Computed values

HgCdSSe (P3m1, trigonal) / DFT (LDA) (remark: doubtful) / elastic stiffness constant C44: 13.10 GPa / νH: 0.392 / longitudinal wave speed cL in a polycrystal: 3.495 km s⁻¹ / polycrystalline shear wave velocity: 1.474 km s⁻¹ / Debye characteristic temperature from elastic data: 167.6 K
AlScIn4As4N2 (P3m1, trigonal) / PET-MAD-S 1.6 (machine-learned potential) / elastic stiffness constant C44: 19.56 GPa / highest phonon frequency at q = 0 for the cell used in the calculation: 706.1 cm-1 / energy relative to the composition-weighted average of In4ScAlN6 and In4ScAlAs6 in their P3m1 forms: 172.8 meV per atom
ZnSiN2 (P3m1, trigonal) / DFT-PBE / elastic stiffness constant C44: 72.38 GPa
Pb5S4Se (R-3m) / MACE-MPA-0 (machine-learned potential) / elastic stiffness constant C44: 35.25 GPa / νH: 0.286 / longitudinal wave speed cL in a polycrystal: 3.297 km s⁻¹ / polycrystalline shear wave velocity: 1.805 km s⁻¹ / Debye characteristic temperature from elastic data: 197.7 K
Cd2Zn2Te3Se (R3m) / MACE-MPA-0+D3(BJ) (machine-learned potential) / elastic stiffness constant C44: 12.00 GPa / highest phonon frequency at q = 0 for the cell used in the calculation: 189.9 cm-1 / νH: 0.353 / longitudinal wave speed cL in a polycrystal: 3.397 km s⁻¹ / polycrystalline shear wave velocity: 1.617 km s⁻¹ / Debye characteristic temperature from elastic data: 173.8 K
NiCoMn2 (P4/mmm, tetragonal) / MACE-MPA-0 (machine-learned potential) / elastic stiffness constant C44: 127.5 GPa / νH: 0.281 / longitudinal wave speed cL in a polycrystal: 5.941 km s⁻¹ / polycrystalline shear wave velocity: 3.280 km s⁻¹ / Debye characteristic temperature from elastic data: 471.8 K
BiSbSTe2 (R3m, rhombohedral) / PET-OMAD-S+D3(BJ) (machine-learned potential) / elastic stiffness constant C44: 34.52 GPa / νH: 0.300
Al2CuAgO4 (P-6m2, hexagonal) / SevenNet-l3i5 (machine-learned potential) / elastic stiffness constant C44: 17.40 GPa
PbSi2N4 (R3m, rhombohedral) / GFN1-xTB (tight binding) / elastic stiffness constant C44: 113.0 GPa / highest phonon frequency at q = 0 for the cell used in the calculation: 746.8 cm-1
NbTa3TiC5 (R3m, rhombohedral) / MACE-MPA-0 (machine-learned potential) / elastic stiffness constant C44: 234.0 GPa
Ga3AlIn4P8 (P3m1, trigonal) / MACE-MPA-0 (machine-learned potential) / elastic stiffness constant C44: 31.83 GPa / highest phonon frequency at q = 0 for the cell used in the calculation: 389.7 cm-1 / energy relative to the composition-weighted average of InGaP2 and InAlP2 in their P3m1 forms: -1.423 meV per atom / νH: 0.295 / calculated Vickers hardness (empirical relation): 5.206 GPa / longitudinal wave speed cL in a polycrystal: 5.362 km s⁻¹
InAl2GaO6 (R3) / MACE-MPA-0 (machine-learned potential) / elastic stiffness constant C44: 85.74 GPa / highest phonon frequency at q = 0 for the cell used in the calculation: 665.8 cm-1 / energy relative to the composition-weighted average of InAl3O6 and InGa3O6 in their R3 forms: 8.860 meV per atom / νH: 0.291 / longitudinal wave speed cL in a polycrystal: 7.628 km s⁻¹ / polycrystalline shear wave velocity: 4.140 km s⁻¹
scheelite WCaO4 / DFT-r2SCAN / elastic stiffness constant C44: 34.07 GPa / νH: 0.303 / longitudinal wave speed cL in a polycrystal: 4.710 km s⁻¹ / polycrystalline shear wave velocity: 2.505 km s⁻¹ / Debye characteristic temperature from elastic data: 354.5 K; vs expt.: C44 33.7 GPa (scheelite, single crystal, 298 K), Poisson's ratio 0.293 (tetragonal, 295 K, Hill average of measured adiabatic single-crystal elastic constants), longitudinal speed of sound 4.697 km/s (tetragonal, 293 K, Hill average of measured adiabatic single-crystal elastic constants), transverse speed of sound 2.472 km/s (tetragonal, 293 K, Hill average of measured adiabatic single-crystal elastic constants), Debye temperature 349.5 K (tetragonal, 293 K, from elastic constants, Hill average of measured adiabatic single-crystal elastic constants)
α-Ga2O3 (R-3c) / SevenNet-0 (machine-learned potential) / elastic stiffness constant C44: 61.17 GPa / νH: 0.332 / longitudinal wave speed cL in a polycrystal: 7.007 km s⁻¹ / polycrystalline shear wave velocity: 3.513 km s⁻¹ / Debye characteristic temperature from elastic data: 543.6 K; vs expt.: Ga2O3 (C2/m): Debye temperature 562 K (single crystal, from elastic constants measured by resonant ultrasound spectroscopy); Ga2O3 (β, C2/m): Poisson's ratio 0.295 (Voigt average from measured single-crystal stiffnesses)
Ti2HfC3 (P-3m1, trigonal) / MACE-MPA-0 (machine-learned potential) / elastic stiffness constant C44: 204.6 GPa / νH: 0.200 / longitudinal wave speed cL in a polycrystal: 8.062 km s⁻¹ / polycrystalline shear wave velocity: 4.938 km s⁻¹ / Debye characteristic temperature from elastic data: 729.0 K
TiCs2BrCl5 (I4mm, tetragonal) / PET-MAD-S 1.6+D3(BJ) (machine-learned potential) / elastic stiffness constant C44: 11.05 GPa / highest phonon frequency at q = 0 for the cell used in the calculation: 326.4 cm-1
SnSi4Ge5 (I-4) / GFN1-xTB (tight binding) / elastic stiffness constant C44: 44.79 GPa / νH: 0.294 / calculated Vickers hardness (empirical relation): 5.498 GPa
Hg4CdTe5 (I-4m2, tetragonal) / Stillinger-Weber (force field) / elastic stiffness constant C44: 18.58 GPa / νH: 0.338 / longitudinal wave speed cL in a polycrystal: 2.871 km s⁻¹ / polycrystalline shear wave velocity: 1.422 km s⁻¹ / Debye characteristic temperature from elastic data: 147.0 K
W3Zr2HfN6 (P-6, hexagonal) / PET-OMat-S (machine-learned potential) / elastic stiffness constant C44: 155.2 GPa / highest phonon frequency at q = 0 for the cell used in the calculation: 652.2 cm-1 / energy relative to the composition-weighted average of HfWN2 and ZrWN2 in their P-6 forms: 8.275 meV per atom / νH: 0.277 / longitudinal wave speed cL in a polycrystal: 6.369 km s⁻¹ / polycrystalline shear wave velocity: 3.537 km s⁻¹
GaInSb2 (I-42d, tetragonal) / DFT-PBEsol (remark: doubtful) / elastic stiffness constant C44: 25.37 GPa / νH: 0.306 / calculated Vickers hardness (empirical relation): 3.164 GPa / longitudinal wave speed cL in a polycrystal: 3.645 km s⁻¹ / polycrystalline shear wave velocity: 1.926 km s⁻¹ / Debye characteristic temperature from elastic data: 203.1 K
Al4AsP3O16 (I-4, tetragonal) / MACE-MPA-0 (machine-learned potential) / elastic stiffness constant C44: 16.98 GPa / highest phonon frequency at q = 0 for the cell used in the calculation: 1157 cm-1 / energy relative to the composition-weighted average of AlAsO4 and AlPO4 in their I-4 forms: 1.447 meV per atom / νH: 0.141 / longitudinal wave speed cL in a polycrystal: 4.886 km s⁻¹ / polycrystalline shear wave velocity: 3.158 km s⁻¹
W2CaBaO8 (I-4, tetragonal) / PET-OMat-S (machine-learned potential) / elastic stiffness constant C44: 20.85 GPa / νH: 0.327 / longitudinal wave speed cL in a polycrystal: 3.964 km s⁻¹ / polycrystalline shear wave velocity: 2.010 km s⁻¹ / Debye characteristic temperature from elastic data: 268.0 K
BiSbSeTe2 (R3m, rhombohedral) / PBE+D3(BJ) / elastic stiffness constant C44: 31.72 GPa
Ti2NCl (P-3m1, trigonal) / MACE-MPA-0 (machine-learned potential) (remark: doubtful: it relaxed to a cell whose proportions differ from the given one's by over 8%) / elastic stiffness constant C44: 34.22 GPa / νH: 0.262 / longitudinal wave speed cL in a polycrystal: 6.356 km s⁻¹ / polycrystalline shear wave velocity: 3.611 km s⁻¹ / Debye characteristic temperature from elastic data: 509.9 K